Simulation summary

DFT (PBEsol) run on CuAlCl4 (space group P-42c, #112), shear strain of +4.5% between the [001] and [110] directions finished: ⟨dNN⟩ = 2.180 Å, smallest first-neighbour distance of chlorine = 2.155 Å, largest Cl–ligand distance in the first coordination shell = 2.299 Å
DFT (PBE) run on cubic perovskite BaTiO3 finished: incompressibility = 161 GPa [lab value: bulk modulus 200 GPa (cubic perovskite)]
DFT (PBE) run on cubic VN finished: incompressibility = 316 GPa [lab value: VN (Fm-3m): bulk modulus 267.7 GPa (film, from elastic constants measured by line-focus acoustic microscopy)]
DFT (PBE) run on Mn2AlP2 (space group Cmmm, #65) finished: magnetic moment = 0.8 μB/atom